When MgCdSi2P4 [I-4] is calculated with HSE06, the calculated min. direct gap is 2.11 eV and the calculated SOC-corrected band gap is 2.10 eV.
When MgGeP2 [P41212] is calculated with HSE06, the calculated min. direct gap is 2.37 eV. In the lab, MgGeP2 (sphalerite, F-43m) shows a band gap of 2.0 eV.
When TiCdLi₂Te₄ [I-42m, #121] is calculated with HSE06, the calculated min. direct gap is 1.99 eV.
We ran HSE06 on AlZnIO₆ [P-31c, #163] and found that its calculated min. direct gap is 4.23 eV and its calculated SOC-corrected band gap is 4.05 eV.
When silver orthovanadate (Ag₃VO₄) [P-43n, #218] is calculated with HSE06, the calculated min. direct gap is 2.30 eV and the calculated SOC-corrected band gap is 2.07 eV.
We ran HSEsol on NbLi₃Se₄ [Pna2₁, #33] and found that its calculated min. direct gap is 2.74 eV, its calculated SOC-corrected band gap is 2.60 eV, its density is 3.70 g/cm³ and its energy above the convex hull of competing phases is 93 meV atom⁻¹.
When Si₂As₂H₇ [P-1, #2] is calculated with r²SCAN, the calculated min. direct gap is 3.18 eV.
We ran HSE06 on Rb2Mg7Te8 [P-4m2] and found that its calculated min. direct gap is 2.58 eV.
We ran HSE06 on ZrHf₃O₈ [C2/c, #15] and found that its calculated min. direct gap is 6.01 eV.
We ran HSE06 on zinc metaborate (ZnB₂O₄) [Pc, #7] and found that its calculated min. direct gap is 7.14 eV.
When V₂O₅·3H₂O [P1, #1] is calculated with HSE06, the calculated min. direct gap is 2.97 eV.
We ran HSE06 on Li2SrS2 [Pnma] and found that its calculated min. direct gap is 3.90 eV and its calculated SOC-corrected band gap is 3.89 eV.
We ran HSE06 on MgSm₂SiO₆ [P2₁/c, #14] (remark: 4f levels left out) and found that its calculated min. direct gap is 6.51 eV and its calculated SOC-corrected band gap is 6.35 eV.
When HfBi₃Ge₅BO₁₈ [P1, #1] is calculated with r2SCANh, the calculated min. direct gap is 4.31 eV and the density is 6.38 g/cm³.
When Nb₂CuF₁₄ [C2, #5] is calculated with HSE06, the calculated min. direct gap is 2.54 eV and the calculated SOC-corrected band gap is 2.48 eV.
When AlGaO₃ [R3c, #161] is calculated with HSE06, the calculated min. direct gap is 5.97 eV and the calculated SOC-corrected band gap is 5.88 eV. Measurements on AlGaO3 (alloy, R-3c) find a band gap of 6.45 eV (film, XPS energy-loss onset).
When LiBiO₄H₂ [P2₁/c, #14] is calculated with HSE06, the calculated min. direct gap is 2.31 eV.
When Cs₇AsTe₂ [P2₁/m, #11] is calculated with HSE06, the calculated min. direct gap is 1.12 eV and the calculated SOC-corrected band gap is 0.97 eV.
We ran r²SCAN on Sc3RhO6 [R-3] and found that its calculated min. direct gap is 2.28 eV.
We ran r2SCAN+rVV10 on HfCu₂I₆ [P2₁/c, #14] and found that its calculated min. direct gap is 1.73 eV.
When In₄Sb₃As [P-43m, #215] is calculated with HSE06, the calculated min. direct gap is 0.23 eV and the calculated SOC-corrected band gap is 0.00 eV.
We ran r2SCAN+rVV10 on WAl₂N₄ [I-4, #82] and found that its calculated min. direct gap is 2.41 eV.
When PaScBa₂O₆ [Fm-3m, #225] is calculated with HSE06, the calculated min. direct gap is 5.45 eV.
We ran HSE06 on Sr₃GeO₅ [Pa-3, #205] and found that its calculated min. direct gap is 5.27 eV.
When nickel selenate (NiSeO₄) [Cmcm, #63] is calculated with HSE06, the calculated min. direct gap is 4.74 eV and the calculated SOC-corrected band gap is 4.36 eV.
When BeRb₂SiO₄ [P6₃mc, #186] is calculated with r²SCAN, the calculated min. direct gap is 4.28 eV.
When Sc2Se3 [Fddd] is calculated with HSE06, the calculated min. direct gap is 1.38 eV and the calculated SOC-corrected band gap is 1.22 eV. Experiment gives it a band gap of 2.13 eV.
We ran HSE06 on SnSi2O6 [C2/c] and found that its calculated min. direct gap is 5.07 eV, its calculated SOC-corrected band gap is 4.98 eV, its density is 3.97 g/cm³ and its energy above the convex hull of competing phases is 88 meV atom⁻¹.
When rock-salt cadmium(II) sulfide is calculated with HSE06, the calculated min. direct gap is 2.88 eV and the calculated SOC-corrected band gap is 1.24 eV. When CdS (P63mc) is measured, the band gap is 2.4 eV (295 K) and the band gap is 2.5 eV.
We ran HSE06 on MgNb2Se4 [Pbcn] and found that its calculated min. direct gap is 0.83 eV and its calculated SOC-corrected band gap is 0.68 eV.
When niobia (Nb₂O₅) [Pnma, #62] is calculated with HSE06, the calculated min. direct gap is 4.09 eV. As measured, Nb2O5 (orthorhombic T-phase, Pbam) has a band gap of 3.42 eV (powder, UV-vis spectroscopy).
When c-zirconium(IV) nitride is calculated with r²SCAN, the calculated min. direct gap is 1.01 eV. As measured, it has a band gap of 1.6 eV (cubic Th3P4 type, direct; spectroscopy combined with theory, soft X-ray spectroscopy).